Calculated properties

With r2SCAN meta-GGA, we obtain for In5GaP4As2 in P3m1 a V/N of 25.7 Å³ per atom.
Calculations on Mg2NiPd in Fm-3m with vdW-DF2 yield a V/N of 16.1 Å³ per atom.
With DFT (PBEsol), we obtain for MoCo in P4/mmm (ε_biax = +1% in the (001) plane) a V/N of 12.6 Å³ per atom.
Calculations on SrMg2O3 in Immm with r2SCAN meta-GGA yield a V/N of 12.2 Å³ per atom.
With HSE12s, we obtain for NbZr2C in Cmcm a V/N of 16.6 Å³ per atom.
Calculations on SrMg2P2 in P-3m1 (+1.6% [0001] uniaxial strain) with N12-SX yield a V/N of 23.0 Å³ per atom.
With WC, we obtain for CsK2Cl3 in P-3m1 a V/N of 34.0 Å³ per atom.
With N12, we obtain for Co2Fe3 in C2/m (-1.2% biaxial strain in the (001) plane) a V/N of 10.8 Å³ per atom.
With r2SCAN meta-GGA, we obtain for Ba2SiO4 in Fddd a V/N of 17.5 Å³ per atom. When Ba2SiO4 (Pnma) is measured, the volume is 15.84 Å³/atom (diffraction).
Calculations on SnSTe in F-43m with mBEEF yield a V/N of 29.4 Å³ per atom.
Calculations on CsRbNa2S2 in P4mm with r2SCAN meta-GGA yield a V/N of 29.1 Å³ per atom.
With DFT-LDA, we obtain for ZnGe in Cmc21 a V/N of 19.1 Å³ per atom.
Calculations on Zr2N2Te in P63/mmc (-1% biaxial strain in the (0001) plane) with MS-PBEl yield a V/N of 16.6 Å³ per atom.
With PET-MAD-S 1.6+D3(BJ) (machine-learned potential), we obtain for MgHg3Te4 in P-43m a V/N of 34.4 Å³ per atom.
With r2SCAN meta-GGA, we obtain for LaAuGaAl2 in Imm2 a V/N of 20.7 Å³ per atom.
Calculations on PbSe2 in Pnnm with AM05 yield a V/N of 31.5 Å³ per atom.
With PET-OMat-S (machine-learned potential), we obtain for Mn4Al3GaGe4 in I4mm a V/N of 14.9 Å³ per atom.
Calculations on Ca6ZrSe8 in Fm-3m (at p = 4 GPa) with vdW-DF3-opt1 yield a V/N of 24.5 Å³ per atom.
Calculations on La2ZnIn3 in Cm with r2SCAN meta-GGA yield a V/N of 27.1 Å³ per atom.
With HISS+SOC, we obtain for Cu6MgAl in Fm-3m a V/N of 12.9 Å³ per atom.
With DFT (PBEsol), we obtain for ZrNi4Ga in F-43m a V/N of 12.6 Å³ per atom.
With SevenNet-0 (machine-learned potential), we obtain for Mg2CdPd3Zn2 in Immm a V/N of 16.2 Å³ per atom.
Calculations on VZr2S6 in P-31m with BEEF-vdW yield a V/N of 22.9 Å³ per atom.
Calculations on CaAl3Au4 in P4/mmm with DFT (PBEsol) yield a V/N of 17.5 Å³ per atom.